CsCe(BO3)(CO3) [P2/c] by r2SCAN+rVV10 => cell volume per atom 14.4 Å^3/atom
AsMn₂SiSr [I4mm] by r²SCAN => cell volume per atom 20.0 Å^3/atom
LaNa₃O₁₂Os₂Si₂ [Pn3̄] by HSE => cell volume per atom 10.1 Å^3/atom
CGaMn₂ MAX phase [P6₃/mmc] by r²SCAN => cell volume per atom 11.3 Å^3/atom
GeAs2Se5 [P21] by r2SCAN+rVV10 => cell volume per atom 26.9 Å^3/atom
Bi2SnO6 [P-31c] by r²SCAN => cell volume per atom 14.4 Å^3/atom
Ba₂GeSe₂Te₂ [Pnma] by r2SCAN+rVV10 => cell volume per atom 34.2 Å^3/atom [expt.: Ba2GeSe2Te2 (P21/m): volume 33.13 Å³/atom (diffraction)]
Co₁₄Ni intermetallic [P4₂/mnm] by r²SCAN => cell volume per atom 10.9 Å^3/atom